First-principles data

HSE06 run on CaHgO2 (R-3m) finished: calculated band gap E_g = 3.8 eV
r2SCAN run on orthorhombic perovskite calcium zirconate finished: calculated band gap E_g = 4.6 eV
r2SCAN run on ordered Ta0.25Nb0.75C (Cmmm, orthorhombic) finished: calculated band gap E_g = 0.0 eV
HSE06 run on LiIn2AsSe2 (I-4m2) finished: calculated band gap E_g = 1.5 eV
r2SCAN run on orthorhombic calcium metatantalate finished: calculated band gap E_g = 4.1 eV [experiment: CaTa2O6 (phase not stated): band gap 4.0 eV]
DD-RSH-CAM with spin-orbit coupling run on AsSe2 (C2) finished: calculated band gap E_g = 1.8 eV
HSE06 run on CuHg2BS4 (I-4, tetragonal) finished: calculated band gap E_g = 1.2 eV
HSE06+D3 run on CuHgSe2 (I-42d, tetragonal) finished: calculated band gap E_g = 0.0 eV
HSE06 run on LiGe3SbTe5 (R3m, rhombohedral) finished: calculated band gap E_g = 1.0 eV
HSE06 run on Ca3In2O6 (Pmc2_1, orthorhombic) finished: calculated band gap E_g = 3.8 eV
HSE06 run on Ba3In2O6 (Pmc21) finished: calculated band gap E_g = 3.2 eV [experiment: Ba3In2O6 (tetragonal, I4/mmm): band gap 2.8 eV (powder)]
HSE06 run on barium zinc oxysulfide (BaZnOS) (Cmcm, orthorhombic) finished: calculated band gap E_g = 3.4 eV [experiment: band gap 3.9 eV (powder, diffuse reflectance)]
HSE06 run on spinel Dy2CdS4 (remark: 4f levels left out) finished: calculated band gap E_g = 2.0 eV [experiment: band gap 2.5 eV (spinel, another study gives 1.20 eV)]
r2SCANh run on Ca16Ge15O48N (P-1, triclinic) finished: calculated band gap E_g = 1.1 eV
HSE06 run on beta-barium tetraborate finished: calculated band gap E_g = 8.4 eV
DD-r2SCANH with spin-orbit coupling run on InGa7As8 (F-43m) finished: calculated band gap E_g = 0.9 eV